| crystal | space group | experimental value | functional | remark | calculated band gap [eV] |
|---|---|---|---|---|---|
| Re2Be | P63/mmc | - | DFT (r2SCAN) | - | 0.0 |
| rhombohedral RbTaB6O12 | R3 | - | hybrid DFT (HSE06) | - | 6.3 |
| monoclinic KVMo2O9 | Cm | - | hybrid DFT (HSE06) | - | 3.3 |
| rock-salt thallium bromide | Fm-3m | TlBr (CsCl type, Pm-3m): band gap 2.68 eV | G0W0 with spin-orbit coupling | - | 3.2 |
| tetragonal RaTe3 | P-42_1m | - | hybrid DFT (HSE06) | - | 1.6 |
| orthorhombic ErSc3O6 | Ibca | - | an optimally tuned hybrid | 4f levels left out | 6.6 |
| orthorhombic In2O2(CO3) | Cmcm | - | hybrid DFT (HSE06) | - | 3.1 |
| monoclinic Cs2Al2O3(O2) | C2/m | - | hybrid DFT (HSE06) | - | 5.3 |
| rhombohedral Ba2ScPaO6 | R-3 | - | r2SCAN+rVV10 | - | 3.8 |
| orthorhombic Ti3Pd2Si3 | Cmcm | - | DFT (r2SCAN) | - | 0.0 |
| GeF3 | P21 | - | DFT (r2SCAN) | - | 4.7 |
| rock-salt gallium nitride | - | GaN (P63mc): band gap 3.39 eV (300 K) | hybrid DFT (HSE06) | - | 1.9 |
| rhombohedral LiNb2O4H | R-3m | - | hybrid DFT (HSE06) | - | 2.2 |
| cubic Sr2FeH6 | Fm-3m | - | hybrid DFT (HSE06) | - | 3.8 |
| monoclinic CdZnGe2O6 | C2/c | - | hybrid DFT (HSE06) | - | 3.5 |
| LaAuBi2 | P4/nmm | - | r2SCAN+rVV10 | - | 0.0 |
| beta-silver gallium oxide | - | band gap 2.2 eV (powder) | hybrid DFT (HSE06) | - | 1.9 |
| monoclinic Cd2P3I | C2/c | band gap 1.74 eV (powder) | hybrid DFT (HSE06) | - | 1.8 |
| Cs2NaSbF6 | Fm-3m | - | hybrid DFT (HSE06) | - | 5.5 |
| cubic Cs2TlInF6 | Fm-3m | - | hybrid DFT (HSE06) | - | 5.3 |
| monoclinic Cu2Ga2Se3S | C2 | CuGaS0.5Se1.5 (alloy, I-42d): band gap 1.87 eV (experimental value quoted from Samanta) | DD-RSH-CAM with spin-orbit coupling | - | 2.1 |
| orthorhombic YB3O6 (yttrium metaborate) | Ibam | - | hybrid DFT (HSE06) | - | 6.9 |
| rhombohedral Cs2PtHg | R3m | - | DFT (r2SCAN) | - | 1.0 |
| trigonal Pb2(BO3)I | P321 | - | DD-r2SCANH with spin-orbit coupling | - | 4.2 |